[HSE12] thortveitite-type Mn2V2O7: calculated energy gap = 2.17 eV [experiment: band gap = 1.75 eV (beta, monoclinic thortveitite-like, powder, UV-vis diffuse reflectance)]
[HSE] BaAg2VS4 (I222), (010) surface, 3.5 Å film: EA = 3.85 eV
[r²SCAN] La2Ta4SiGe3C2 (I4mm, tetragonal): ΔEf = -0.66 eV atom⁻¹
[r²SCAN] PtCuAl (P-3m1, trigonal), point defect Pd_Pt, 1-in-12 replacement: substitution energy = 0.36 eV
[GGA-PBEsol] Au6Ag5Ge(010) (C2/m, monoclinic), 4.3 Å thin film: calculated energy gap = 0.00 eV
[r²SCAN] WAs2 (C2/m, monoclinic): ΔEf = -0.07 eV atom⁻¹
[GGA-PBEsol] V2Pt9Ga (P4/mmm, tetragonal), point defect Ni_Pt (site 1 of 4), 11.1% Ni substitution: density of states within about 0.4 eV of the Fermi energy = 0.913 states/eV per atom, spin polarisation in the vicinity of the Fermi level = 46.99 %, total spin magnetic moment of the cell = 1.737 μ_B, largest atomic spin magnetic moment = 1.090 μ_B
[GGA-PBEsol] Ca3Al2As4 (C2/c), Sn substituting for Al, 1 in 8: calculated largest gap near EF = 0.629 eV, calculated highest occupied to lowest unoccupied eigenvalue gap = 0.000 eV
[r²SCAN] Li2MgI4 (Cmmm, orthorhombic), point defect I_Mg⁰, cell size N_atoms = 42: total spin magnetic moment of the cell = 3 μ_B
[PBEsol+DMFT] Mo3VSe7Te (P3m1, trigonal): largest local d moment surviving at long times in the paramagnet = 0.605 μ_B, maximum instantaneous local moment of a d shell = 1.889 μ_B
[PET-MAD-S 1.6 (machine-learned potential)] Pt4Pd4Bi (I4/mmm, tetragonal): Voigt–Reuss–Hill shear modulus = 40.98 GPa, aggregate Young's modulus Y (VRH) = 114.0 GPa, C11 = 240.2 GPa, C12 = 130.6 GPa, C13 = 151.9 GPa, C33 = 210.0 GPa
[HSE] Ba4Ag3Ga (Pmm2), neutral Ba vacancy (next to 6 Ag and 1 Ga), 32-atom cell, from the pure elements (remark: doubtful: it includes the strain energy of another functional's geometry): defect formation enthalpy ΔHf = 1.45 eV
[LDA] Cd2SnSiP4(100) (I-4, tetragonal), 11.5 Å thin film: EA = 4.35 eV
[GGA-PBEsol] V5RhPt4(101) (P4/mmm, tetragonal), 10.6 Å thin film: density of states within about 0.2 eV of the Fermi energy = 1.045 states/eV per atom
[HSE12] Zn3GeSb4 (I-42m, tetragonal), point defect C_i⁰, cell size N_atoms = 32: density of states within about 0.4 eV of the Fermi energy = 0.267 states/eV per atom
[GGA-PBEsol] RuCo4Ni3 (Pmm2, orthorhombic): ΔEf = 0.07 eV atom⁻¹
[MS-B86bl] CsKSiH6(110) (F-43m, cubic), 5.7 Å thin film: calculated Eg (direct) = 2.922 eV
[rigid-ion Morse (force field)] perovskite GdCrO3 (remark: not the ground state): volume = 11.6 Å3/atom [experiment: volume = 11.13 Å³/atom (diffraction)]
[GGA-PBEsol] Hg4ZnSe2Te3 (Imm2, orthorhombic), point defect V_Te⁰ (site 1 of 3), cell size N_atoms = 30: average outward movement of the atoms coordinating the defect site = -0.186 Å, max. displacement of host atoms = 0.909 Å
[PBEsol+DMFT] ZnSiO3 ilmenite, point defect Fe_Zn, 1-in-8 replacement: largest local d moment surviving at long times in the paramagnet = 3.860 μ_B, maximum instantaneous local moment of a d shell = 3.878 μ_B
[GGA-PBEsol] Ta2VRh (P42/mmc), W substituting for Ta, 1 in 16: substitution energy = 0.38 eV
[HSE] Cd4Zn3S6Se (R3m, rhombohedral), point defect V_S⁰ (site 6 of 6), cell size N_atoms = 42: average outward movement of the atoms coordinating the defect site = -0.310 Å, max. displacement of host atoms = 0.467 Å
[GGA-PBEsol] CeY3Ag8In4 (Pm-3m, cubic): net magnetic moment μ = 0.04 μB/atom
[r²SCAN] SrIr4Ga2Ge4(001) (I-42m, tetragonal), 13.4 Å thin film: work function = 4.73 eV